{"compound": "LiPt7", "space_group": "Fm-3m", "measured": "volume = 14.41 Å³/atom (diffraction)", "method": "LDA", "average volume per atom [A^3/atom]": 14}
{"compound": "Cu3SbSe4", "space_group": "I-42m", "measured": "formation enthalpy = -178.6 kJ/mol (powder, 298 K, EMF)", "method": "r2SCAN+rVV10", "ΔH_f [eV per atom]": -0.2}
{"compound": "BiCuOSe (bismuth copper oxyselenide)", "space_group": "P4/nmm", "method": "the study of doping limits (r2SCAN, against HSE06's band edges)", "E_CBM − E_pin for n-type doping [eV]": 0.48}
{"compound": "Sr2WO5", "space_group": "Pnma", "method": "r2SCAN+rVV10", "modulus of rigidity (G) [GPa]": 62, "Young's modulus E [GPa]": 155}
{"compound": "Cu2ZnSiS4", "space_group": "Pmn21", "system": "neutral S vacancy", "method": "HSE06", "vacancy-induced Δμ_tot [μ_B]": 0.00}
{"compound": "(10-1) SrCa5O6 surface", "space_group": "C2/m", "method": "r2SCAN", "surface energy per unit area [J m-2]": 0.7}
{"compound": "CuZr24W7N48", "space_group": "Cm", "method": "r2SCAN", "average volume per atom [A^3/atom]": 12}
{"compound": "HfTiInN", "space_group": "P-3m1", "method": "r2SCAN", "average volume per atom [A^3/atom]": 16}
{"compound": "Cu2CdSnTe2Se2", "space_group": "Fmm2", "method": "HSE06", "theoretical lowest direct bandgap [eV]": 0.49, "theoretical energy gap including spin-orbit interaction [eV]": 0.37}
{"compound": "Zn2Sn2SbP3", "space_group": "C2", "method": "r2SCAN+rVV10", "ρ [g/cm³]": 4.98, "energy relative to the most stable decomposition products [meV/atom]": 32, "cohesive energy [eV per atom]": 3.14}
{"compound": "Ag2MgGeO4", "space_group": "I-4", "method": "HSE06", "theoretical lowest direct bandgap [eV]": 2.21, "ρ [g/cm³]": 5.63, "energy relative to the most stable decomposition products [meV/atom]": 20}
{"compound": "Fe2GaO6", "space_group": "P321", "method": "r2SCAN", "net magnetization [μ_B/atom]": 0.0}
{"compound": "YFe2Si2", "space_group": "I4/mmm", "method": "PBEsol", "modulus of rigidity (G) [GPa]": 88, "Young's modulus E [GPa]": 221}
{"compound": "CdSnGeAsP", "space_group": "P1", "method": "r2SCAN+rVV10", "ΔH_f [eV per atom]": -0.1}
{"compound": "AgGaTe2 (silver gallium telluride)", "space_group": "I-42d", "system": "(110) facet", "method": "r2SCAN", "remark": "on (110), C next to Ga, H to Te", "DFT-r2SCAN energy of side-by-side CH4 dissociation products [eV]": 0.83}
{"compound": "Ge3Si13", "space_group": "P1", "system": "B incorporated on the Si sublattice (BSi)", "method": "the study of a defect (r2SCAN, against HSE06's band edges)", "ΔH_f of the defect at E_F = E_VBM + E_g/2 in its most favorable growth limit [eV]": 0.69}